Simulation summary

Within DFT-HSE06, CaAg5Si (P4/mmm, #123) (on the lattice of CaPd5Si) is found to have a mean density of states in a window of roughly ±0.2 eV centred on EF of 0.305 states/eV per atom.
Within DFT-r2SCAN, BaSbAs (P21/m, #11) is found to have an a-axis length of 4.666 Å, a b-axis lattice constant of 4.336 Å, a cell parameter along the c axis of 9.954 Å, a mass per unit volume of 5.624 g/cm3, an average nearest-neighbor distance of 2.955 Å and a lattice angle β of the conventional cell of 101.6 deg.
ordered ZnS0.25Se0.75 (P3m1, #156) (-1.5% biaxial strain in the (0001) plane) was studied in optB86b-vdW, where its atomic volume equals 21.8 Å^3/atom.
NbAs (I41md) (-1% biaxial strain in the (110) plane) was studied in DFT-r2SCAN (remark: without LO-TO splitting), where its highest-frequency Γ mode without LO–TO splitting equals 274 cm^-1. When unstrained NbAs (non-centrosymmetric body-centred tetragonal (NbAs type), I41md) is measured, the highest zone-centre phonon is 268.2 cm⁻¹ (single crystal, 300 K, polarized micro-Raman).